DFT results

formula & symmetry & case & theory & remark & result & measured \\
\hline
Sn3Se5S & - & sheet, +1% biaxial strain in its plane & HSE06@PBE & doubtful & electron affinity 5.01 eV & - \\
In3GaP4 & P-4m2 & - & PBE+D3 & - & calculated band gap 0.70 eV & In0.75Ga0.25P (P63mc): band gap = 1.6 eV (nanostructure, 10 K, photoluminescence assigned to band-to-band emission) \\
zinc blende CdO & - & ε$_{biax}$ = +1.5% in the (001) plane & PET-OMat-S (machine-learned potential) & - & volume 17.2 Å³ per atom & unstrained CdO (Fm-3m): volume = 12.95 Å³/atom (diffraction) \\
Al$_6$NbTi & No. 12 & ε$_{biax}$ = -1% in the (100) plane & DFT (LDA) & - & longest distance from Ti to its first shell of neighbours 2.853 Å; strain normal to the (100) plane 0.384 % & - \\
SnSi6C7 & R3m & - & DFT (r2SCAN) & - & calculated smallest direct gap 2.700 eV & - \\
MoWTa$_2$Se$_8$ & No. 25 & ε$_{biax}$ = +3.6% in the (010) plane & r2SCAN+rVV10 & doubtful & density of states within about 0.4 eV of the Fermi level 0.421 states/eV per atom & - \\
Hg$_2$SSe & No. 123 & - & r2SCAN+SOC & doubtful: it includes the strain energy of another functional's geometry & energy of formation -0.08 eV per atom & - \\
In$_2$TeSe & No. 156 & - & r2SCAN+D3(BJ) & - & energy of formation -0.54 eV per atom & - \\
4H-SiC & P63mc & -1% uniaxial strain along [11-20] & DFT-PBEsol & - & volume 10.3 Å³ per atom & unstrained SiC (R3m): volume = 10.35 Å³/atom (diffraction) \\
WSeTe & - & two-dimensional structure, isotropic in-plane strain of +2% & DFT-PBEsol & doubtful & ionization potential 5.39 eV & - \\
GeSe & - & two-dimensional structure, isotropic in-plane strain of +1.5% & PET-OMat-S (machine-learned potential) & without LO-TO splitting & top optical phonon 235 cm⁻¹ & - \\
Cs$_2$ClBr & No. 99 & ε$_{biax}$ = -0.5% in the (001) plane & DFT-PBE & doubtful & hole mass (harmonic mean over directions) 1.876 m_e & - \\
tetragonal Zn$_3$P$_2$ & - & under uniaxial strain of -0.8% in the [100] direction & DFT-PBE & doubtful: the gap is so narrow that the bands may be inverted & hole mass (harmonic mean over directions) 0.198 m_e & - \\
ZrHfGa$_2$P$_4$F$_2$ & No. 44 & at p = 6 GPa & DFT-PBEsol & - & longest distance from F to its first shell of neighbours 2.165 Å; change in volume -6.261 % & - \\
wolframite-type ScTaO4 & P2/c & - & DFT (r2SCAN) & without LO-TO splitting & top optical phonon 831 cm⁻¹ & - \\
Ru$_2$TaTi & No. 225 & - & DFT-PBE & - & bulk modulus 235 GPa & - \\
Al$_3$GaP$_2$As$_2$ & No. 6 & +2.4% uniaxial deformation along [001], cell otherwise fixed & HSE06@PBE & - & calculated band gap 1.89 eV & - \\
K$_2$SbNbO$_6$ & No. 123 & - & DFT-PBEsol & - & lattice constant a 3.987 Å; lattice constant c 7.939 Å; density 5.118 g/cm³; mean distance to the nearest neighbour 2.152 Å; shortest distance from O to its first shell of neighbours 1.979 Å; longest distance from O to its first shell of neighbours 1.993 Å & - \\
ZnCdS$_2$ & No. 31 & - & HSE06@PBE & - & calculated smallest direct gap 2.365 eV & - \\
CdSb$_4$ & No. 14 & - & PET-MAD-S 1.6 (machine-learned potential) & - & shear modulus (Hill average) 11.59 GPa; Young's modulus (Hill average) 31.03 GPa; highest zone-centre vibration of the computed cell 171.6 cm⁻¹ & - \\
Ti$_2$O$_3$ & No. 167 & - & PET-OMAD-S (machine-learned potential) & without LO-TO splitting & top optical phonon 533 cm⁻¹ & highest zone-centre phonon = 567 cm⁻¹ (298 K, Eg mode, Raman) \\
CrScO$_3$ & No. 161 & opposite spins on successive (10-10) layers & DFT-PBE & - & density 4.478 g/cm³; mean distance to the nearest neighbour 2.003 Å & - \\
cubic LiI & - & - & DFT-PBEsol & - & volume 25.7 Å³ per atom & volume = 27.00 Å³/atom (diffraction) \\
VHf$_3$CN$_3$ & No. 38 & magnetic ordering: ferromagnetic & WC & - & net moment 0.11 μB per atom & - \\